{"compound": "IrCo2Cu2Al", "space_group": "Imm2, no. 44", "method": "r²SCAN", "unit cell dimension a [Å]": 4.160, "unit-cell parameter b [Å]": 4.933, "c [Å]": 7.314, "crystal density [g/cm3]": 10.27, "average nearest-neighbour interatomic distance [Å]": 2.431}
{"compound": "CdAs2", "space_group": "Pna21, no. 33", "method": "PBEsol", "E_form [eV/atom]": -0.02, "lab value": "CdAs2 (I4122): formation enthalpy = -23.4 kJ/mol (emf of a molten-salt cell)"}
{"compound": "Ru3Si", "space_group": "Fm-3m, no. 225", "method": "r²SCAN", "net spin moment [μB per atom]": 0.78}
{"compound": "Ca2Mo2NO5", "space_group": "P4/mmm", "method": "MACE-MPA-0 (machine-learned potential)", "cell volume per atom [Å³/atom]": 12.9}